With r2SCAN+rVV10, we obtain for La2PbBi (space group Pmmn) a net magnetization of 0.00 μB per atom.
Calculations on orthorhombic CdAl₂SiN₄ (space group Cmc2₁, orthorhombic) with HSE06 hybrid DFT yield a calculated smallest direct gap of 3.63 eV and a crystal density of 4.68 g cm⁻³.
With r2SCAN meta-GGA, we obtain for orthorhombic TlBa₂TaNb₂O₁₀ (space group Pmma, orthorhombic) a net magnetization of 0.00 μB per atom.
With r2SCAN meta-GGA, we obtain for the (010) surface of CoNi9 (space group Cmcm) an OH adsorption energy (r2SCAN) of -0.72 eV.
Calculations on SrCaO2 (space group R-3m) with r2SCAN+rVV10 yield a bulk modulus B_0 of 107 GPa.
With r2SCAN+rVV10, we obtain for the monoclinic Bi₆RhThO₈(NO₃)₈ (201) surface (space group Cm, monoclinic) (remark: perhaps lowered by a distortion) a surface energy of 0.42 J/m2.
Calculations on LaCuO3 (space group Pm-3m) with r2SCAN+U+rVV10 yield an average volume per atom of 11.3 Å^3/atom. As measured, LaCuO3 (P4/mmm) has a volume of 11.59 Å³/atom (diffraction).
Calculations on the orthorhombic Li₂CdSiSe₄ (010) surface (space group Pmn2₁, orthorhombic) (atoms: as cut, against: water) with band alignment (HSE06, as a correction to r2SCAN+rVV10) yield a HSE06 driving force for photocatalytic H₂ evolution at pH 7 of 1.38 eV, a HSE06 driving force for water oxidation at pH 7 of 0.56 eV and a min(HER margin, OER margin) at pH = 7 from HSE06 of 0.56 eV.